First-principles data

magnesium zinc gallium oxide (MgZn2Ga2O6) in R3m; r2SCAN meta-GGA; volume 11 Å³/atom
alpha-Ta2C in P-3m1, +0.8% biaxial strain in the (11-20) plane; r2SCAN meta-GGA; volume 14 Å³/atom; vs experimental value: unstrained Ta2C (P-3m1): volume 13.77 Å³/atom (293 K, diffraction)
barium tantalum niobium oxide (BaTaNbO6) in Cm; r2SCAN meta-GGA; volume 16 Å³/atom
Li2O in Fm-3m, -1.5% biaxial strain in the (110) plane; PET-OMat-S (machine-learned potential); volume 8 Å³/atom; vs experimental value: unstrained Li2O (Fm-3m): volume 8.18 Å³/atom (diffraction)